How well do first-principles methods describe LiO2Cl (P42/ncm)?

Lattice constant c: calculated: HSE06+D3 10.2 Å; rev-vdW-DF2 10.06 Å | expt.: 10.298 Å (293 K, diffraction)
Volume: calculated: r2SCAN+D3(BJ) 13.54 Å³/atom; SevenNet-l3i5+D3(BJ) (machine-learned potential) 13.71 Å³/atom; HSE06+D3 14.04 Å³/atom; r2SCAN+rVV10 13.66 Å³/atom; rev-vdW-DF2 14.02 Å³/atom; r²SCAN 14.26 Å³/atom | expt.: 14.35 Å³/atom (293 K, diffraction)
Lattice constant a: calculated: HSE06+D3 4.694 Å; rev-vdW-DF2 4.722 Å | expt.: 4.722 Å (293 K, diffraction)